{"formula": "AlN3W2", "sg": "P-6m2", "xc": "DFT (PBE)", "density of states within about 0.2 eV of the Fermi level [states/eV per atom]": 0.304}
{"formula": "F6Na2V", "sg": "P-3m1", "xc": "DFT (PBE)", "net magnetic moment [μB per atom]": 0.11}
{"formula": "ReSeTe", "sg": "P-6m2", "xc": "PBE+D3(BJ)", "formation energy [eV per atom]": 0.07}
{"formula": "Mo2N3Ti", "sg": "P-3m1", "xc": "DFT-LDA", "remark": "doubtful: it includes the strain energy of another functional's geometry", "formation energy [eV per atom]": -1.21}
{"formula": "Ba2O6TiZr", "sg": "P4/mmm", "case": "(110) in-plane biaxial strain of -1%", "xc": "GLLB-SC", "calculated smallest direct gap [eV]": 3.865}
{"formula": "GaInS3", "sg": "R3c", "case": "(0001) in-plane biaxial strain of -3%", "xc": "DFT (PBEsol)", "remark": "without LO-TO splitting", "highest zone-center phonon frequency [cm⁻¹]": 367}
{"formula": "AuCu2", "sg": "I4/mmm", "case": "uniaxially strained by -0.5% along [110]", "xc": "DFT (PBE)", "density of states within about 0.2 eV of the Fermi level [states/eV per atom]": 0.303, "mean Fermi velocity [10⁵ m/s]": 10.42, "energy relative to the unstrained cell [meV/atom]": 0.125, "uniaxial stress, positive in tension [GPa]": -0.650}
{"formula": "Ni4SiGe3", "sg": "P21/m", "case": "+1.6% biaxial strain in the (010) plane", "xc": "DFT-LDA", "longest distance from Ni to its first shell of neighbours [Å]": 2.813, "strain normal to the (010) plane [%]": -2.428}
{"formula": "AlLuO3", "sg": "R32", "case": "in the GaAlO3 lattice", "xc": "r2SCAN meta-GGA", "calculated smallest direct gap [eV]": 6.287}
{"formula": "AuCu3-type In3Sc", "sg": "Pm-3m", "case": "(111) in-plane biaxial strain of -1.5%", "xc": "PET-OMat-S (machine-learned potential)", "energy relative to the unstrained cell [meV/atom]": 2.929, "mean in-plane stress, positive in tension [GPa]": -1.397}
{"formula": "CoRuSi2", "sg": "P4mm", "xc": "DFT (PBE)", "lattice constant a [Å]": 3.081, "lattice constant c [Å]": 5.212, "density [g/cm³]": 7.256, "mean distance to the nearest neighbour [Å]": 2.335, "shortest distance from Ru to its first shell of neighbours [Å]": 2.418, "longest distance from Ru to its first shell of neighbours [Å]": 3.081}
{"formula": "ordered NiSi0.75Ge0.25", "sg": "Pm", "case": "(010) in-plane biaxial strain of -1.5%", "xc": "DFT (PBEsol)", "density of states within about 0.2 eV of the Fermi level [states/eV per atom]": 0.272}
{"formula": "BiInSb2", "sg": "P-4m2", "xc": "DFT (PBE)", "volume [Å³ per atom]": 41.5}
{"formula": "Hf5SnN6", "sg": "C2/m", "case": "-1.2% biaxial strain in the (010) plane", "xc": "DFT (PBEsol)", "longest distance from Hf to its first shell of neighbours [Å]": 2.297, "strain normal to the (010) plane [%]": 0.888}
{"formula": "BaEuO6Ti2", "sg": "P4/mmm", "xc": "DFT (PBEsol)", "calculated band gap [eV]": 0.00}
{"formula": "wurtzite FLi", "case": "(11-20) in-plane biaxial strain of -1%", "xc": "DFT (PBEsol)", "remark": "without LO-TO splitting", "highest zone-center phonon frequency [cm⁻¹]": 531, "measured": "unstrained FLi (Fm-3m): highest zone-centre phonon 305.2 cm⁻¹"}